- tetragonal InScN2 in P-4m2, tetragonal: DFT (PBE) calculated direct band gap 1.976 eV
- zinc-blende BP in F-43m, +1.12% shear strain between [110] and [001]: GW (G0W0 from PBE) calculated direct band gap 4.180 eV; vs measured: BP (F-43m): smallest direct gap 4.25 eV (film, photo- and electroreflectance)
- cubic PbS in Fm-3m, cubic, lattice fixed to that of PbSe: GW (G0W0 from PBE) calculated direct band gap 0.960 eV; vs measured: unstrained PbS (rocksalt, Fm-3m): smallest direct gap 0.41 eV (300 K, direct)
- rock-salt BaSe in Fm-3m, cubic, -1% strain applied along the [111] axis: PBE0 calculated direct band gap 3.777 eV; vs measured: unstrained BaSe (NaCl type, Fm-3m): smallest direct gap 3.66 eV (single crystal, 2 K, direct gap at X point)
- tetragonal Li2CaSiO4 in I-42m, tetragonal: DFT (PBE) calculated direct band gap 5.718 eV
- rock-salt SrSe in Fm-3m, cubic: WC calculated direct band gap 2.622 eV; vs measured: smallest direct gap 4.47 eV (NaCl type, single crystal, 2 K, direct gap at X point)
- rhombohedral MgZnSe2 in R-3m, rhombohedral: hybrid DFT (HSE06) calculated direct band gap 1.604 eV
- double perovskite Ba2ZnWO6: DFT (PBEsol) calculated direct band gap 3.109 eV
- InAlSb2 in P3m1: GW (G0W0 from PBE) calculated direct band gap 1.018 eV
- trigonal BeCdSSe in P3m1, trigonal, -0.75% (0001) biaxial strain: DFT (PBEsol) calculated direct band gap 0.903 eV
- cubic NaSbF6 in Fm-3m, cubic: DFT (LDA) calculated direct band gap 4.585 eV
- B1 NaBr, +2% (111) biaxial strain: HSE06@PBE calculated direct band gap 5.132 eV; vs measured: unstrained NaBr (Fm-3m): band gap 7.1 eV